## Mo$_2$WVSe$_5$Te$_3$ in Pm, at 6 GPa
optB88-vdW results
remark: doubtful: the average over energy may be far from the value at the Fermi level itself, and can even change the other way
electronic DOS in a window of about ±0.4 eV centered on the Fermi energy: 0.344 states/eV per atom

## PdCo2Sn4 in C2/m
hybrid DFT (HSE06) results
calculated energy gap: 0.0 eV

## HfPdAg in I4mm
DFT (r2SCAN) results
cell volume per atom: 17 Å³/atom

## Zr$_8$Co$_3$Cu in C222, -1% biaxial strain in the (010) plane
EAM (force field) results
E$_{strained}$ − E$_{unstrained}$: 2.318 meV/atom
mean biaxial stress (tension positive): -2.081 GPa

## ZnHgSb in P6$_3$mc, on the lattice of ZnAuSb
DFT (PBEsol) results
average nearest-neighbor distance ⟨d$_{NN}$⟩: 2.777 angstrom
average Hg-site bond length (7 nearest neighbors): 2.787 angstrom

## MnPb$_3$O$_8$ in R-3m
vdW-DF-C09 results
net spin moment: 0.2 Bohr magnetons per atom

## Ti$_3$ZrRu$_4$ in C2/m
DFT (r2SCAN) results
cell volume per atom: 15 Å³/atom

## 2H-ScCuO2 in P63/mmc, +1.5% uniaxial strain along [0001], other dimensions held
M06-2X results
remark: doubtful: the step to a band edge, which was taken from another method's bands, may not hold here
calculated energy gap: 7.0 eV
experimental value: unstrained ScCuO2 (phase not stated): optical gap = 3.3 eV

## C$_{18}$H$_{10}$F$_2$N$_2$O$_4$ in P-1, at 1 GPa
HSE06+D3(BJ) results
electronic DOS in a window of about ±0.4 eV centered on the Fermi energy: 0.072 states/eV per atom

## Cr3MnO8 in Cm
PET-OMat-S (machine-learned potential) results
lowest optical phonon frequency at Γ (imaginary shown as negative): 89.64 cm-1

## W$_3$AgO$_8$ in C2/m
MACE-MPA-0 (machine-learned potential) results
K$_0$: 11 GPa

## Ru$_2$RhCo$_4$Ni in P4/mmm
DFT (PBEsol) results
cell volume per atom: 11 Å³/atom

## SnPb$_4$Se$_4$Te in R3m
hybrid DFT (HSE06) results
calculated energy gap: 0.6 eV
experimental value: SnPb4Se4Te (alloy, Fm-3m): band gap = 0.14 eV (300 K, handbook value)

## TiIr$_2$Ge in Fm-3m
DFT (PBEsol) results
formation enthalpy: -0.4 eV per atom

## Pt$_4$CoAl$_5$ in P4/mmm, on the lattice of Rh4CoAl5
DFT (LDA) results
electronic DOS in a window of about ±0.2 eV centered on the Fermi energy: 0.421 states/eV per atom
near-E$_F$ spin polarization: -5.51 %
largest local magnetic moment (spin contribution): 0.369 μB

## La7YO12 in Pm, at 3 GPa
PET-OMAD-S (machine-learned potential) results
cell volume per atom: 15 Å³/atom

## CoPt$_2$Cu$_3$ in Pmmm, +1% biaxial strain in the (001) plane
DFT (PBEsol) results
electronic DOS in a window of about ±0.2 eV centered on the Fermi energy: 0.731 states/eV per atom
near-E$_F$ spin polarization: -47.85 %
largest local magnetic moment (spin contribution): 1.868 μB
orbital moment m$_{orb}$ of the most strongly magnetic element: 0.023 μB
E$_{strained}$ − E$_{unstrained}$: 2.604 meV/atom
mean biaxial stress (tension positive): 3.426 GPa

## Y$_3$PbC in Pm-3m, +1.6% biaxial strain in the (110) plane
TM results
electronic DOS in a window of about ±0.2 eV centered on the Fermi energy: 0.485 states/eV per atom
E$_{strained}$ − E$_{unstrained}$: 6.659 meV/atom
mean biaxial stress (tension positive): 2.851 GPa

## Y$_2$Pd$_{12}$BiSb in I4/mmm
SevenNet-0 (machine-learned potential) results
formation enthalpy: -0.6 eV per atom

## AgLiZnGeTe$_4$ in I-4
DFT (PBEsol) results
remark: doubtful: the gap is so narrow that the bands may be crossed or inverted
calculated min. direct gap: 0.116 eV

## NbMoTe$_4$ in P-3m1
optB88-vdW results
calculated energy gap: 0.0 eV

## MoRh4 in I4/mmm
PET-MAD-S 1.6 (machine-learned potential) results
shear modulus (VRH average): 125.0 GPa
Hill-averaged Young's modulus: 318.4 GPa
C$_{11}$: 435.6 GPa
C$_{12}$: 80.22 GPa
C$_{13}$: 173.6 GPa
C$_{33}$: 382.9 GPa

## CoGaAl$_2$ in Cmcm
r2SCAN+rVV10 results
formation enthalpy: -0.2 eV per atom

## Hf2PtSe3Te3 in Cm, +1.6% uniaxial strain along [100]
HSE06+D3 results
longest Pt bond length in the first coordination shell: 2.706 angstrom
average lateral strain: -0.313 %